Calculations on InGaAl2N4 (P-42m) (+2.4% biaxial strain parallel to (110)) with LDA yield a theoretical lowest direct bandgap of 1.718 eV. Calculations on thallium hexafluoroantimonate (R-3) with DD-RSH-CAM yield a theoretical lowest direct bandgap of 8.035 eV. Calculations on In3P2As (Pmn2_1) with r2SCAN yield a theoretical lowest direct bandgap of 0.609 eV. With PBE0, we obtain for Al2SSe2 (Cc) (on the lattice of Ga2SSe2) a theoretical lowest direct bandgap of 4.372 eV. With HSEsol, we obtain for MgCd3Te4 (P-4m2) a theoretical lowest direct bandgap of 1.765 eV. With HSE06, we obtain for GaAsSSe3 (P1) (same cell size and shape as InAsSSe3) a theoretical lowest direct bandgap of 2.490 eV. Calculations on In3AlP3As (Amm2) (-1.2% biaxial strain parallel to (010)) with DD-RSH-CAM yield a theoretical lowest direct bandgap of 1.758 eV. Calculations on AlScInN3 (P2/m) with HSE06 yield a theoretical lowest direct bandgap of 2.851 eV. With WC, we obtain for 9R-zinc sulphide a theoretical lowest direct bandgap of 2.023 eV. Experimentally, ZnS (β, F-43m) has a band gap of 3.66 eV. Calculations on Au2SbAsS4 (P1) (-2% biaxial strain parallel to (010)) with HSE06 yield a theoretical lowest direct bandgap of 2.281 eV. Calculations on Lu2C3N6 (R-3c) (+0.8% uniaxial strain along [1-100]) with PBEsol yield a theoretical lowest direct bandgap of 4.034 eV. With LDA, we obtain for SrCAs2 (R-3m) a theoretical lowest direct bandgap of 0.555 eV. With MS0, we obtain for silver nitrate (R3c) a theoretical lowest direct bandgap of 1.875 eV. With evGW0@r2SCAN, we obtain for wurtzite beryllium telluride (P6_3mc) (+1.5% biaxial strain parallel to (11-20)) a theoretical lowest direct bandgap of 3.988 eV. Experiment gives unstrained BeTe (zinc blende, F-43m) a smallest direct gap of 4.1 eV (300 K, optical reflection). With GW (G₀W₀@HSE06), we obtain for ZnAlSiN3 (P2_1) a theoretical lowest direct bandgap of 5.973 eV. Calculations on KLaSe2 (R-3m) (same cell size and shape as RbLaSe2) with MS2 yield a theoretical lowest direct bandgap of 2.914 eV. Calculations on HgBr3 (C2) with DD-PBE0 yield a theoretical lowest direct bandgap of 3.874 eV. Calculations on CdAlSiN3 (P2_1) with evGW0@r2SCAN yield a theoretical lowest direct bandgap of 4.458 eV. Calculations on CuNbO3 (C2/m) ((001) in-plane biaxial strain of +2%, no out-of-plane cell relaxation) with GW (G₀W₀@r2SCAN) yield a theoretical lowest direct bandgap of 2.335 eV. Experiment gives unstrained CuNbO3 (C2/m) a smallest direct gap of 2.09 eV (powder, diffuse reflectance). With HSE06, we obtain for Cd3Mg2Se2Te3 (R3m) a theoretical lowest direct bandgap of 1.371 eV. With r2SCAN+D3(BJ), we obtain for Ga2TaNbO8 (P2) a theoretical lowest direct bandgap of 3.875 eV. Calculations on strontium metavanadate (C2/m) (6 GPa) with r2SCAN+D3(BJ) yield a theoretical lowest direct bandgap of 2.906 eV. Calculations on MgLu2SnO6 (R-3) (on the lattice of MgLa2SnO6) with LDA yield a theoretical lowest direct bandgap of 3.595 eV. Calculations on Sc2InN3 (Immm) with HSEsol yield a theoretical lowest direct bandgap of 2.817 eV.